DFT results

Cs4Rb8Cu12SbO4(AsO4)7 in R3m, (0001) surface by r2SCAN (remark: may be polar) -> surface formation energy 0.7 J/m^2
triclinic SnNbS3 (tin niobium sulfide) in P-1, No. 2 by r2SCAN+rVV10 -> highest magnetic moment on any atom 0.37 Bohr magnetons, saturation magnetisation μ_0M_s 0.00 T, Fermi-level spin polarization magnitude 0.00 %, FM stabilisation energy against the most favourable competing order -16 meV per magnetic atom
Na2SeO4 in Fddd by HSE06 -> calculated Eg^dir 5.69 eV
tetradymite-type Sb2Te2Se in R-3m by rev-vdW-DF2 -> net magnetic moment μ 0.0 μ_B/atom
monoclinic Zr2CeCN2 in C2/m, No. 12 by PBEsol -> net magnetic moment μ 0.0 μ_B/atom
TaSe2 in Ama2 by r2SCAN+D4 -> mean atomic volume 24 Å³ per atom; vs experimental value: TaSe2 (P63/mmc): volume = 21.58 Å³/atom (diffraction)
hexagonal MoTe (molybdenum telluride) in P6_3/m, No. 176, (11-20) slab by r2SCAN -> surface formation energy 0.0 J/m^2
triclinic Li7Ag32AuF40 (lithium silver gold fluoride) in P1, No. 1 by r2SCAN -> mean atomic volume 13 Å³ per atom
trigonal CsPd15S2 (cesium palladium sulfide) in P-3, No. 147 by r2SCAN -> formation enthalpy -0.2 eV atom⁻¹
triclinic V2TiHgSr2O10 in P-1, No. 2 by B3LYP -> net magnetic moment μ 0.0 μ_B/atom
monoclinic Ti9W2O24 (titanium tungsten oxide) in P2_1, No. 4 by r2SCAN+U -> net magnetic moment μ 0.0 μ_B/atom
rhombohedral NaPaO3 (sodium protactinium oxide) in R3c, No. 161, (10-14) slab by r2SCAN+rVV10 -> surface formation energy 1.3 J/m^2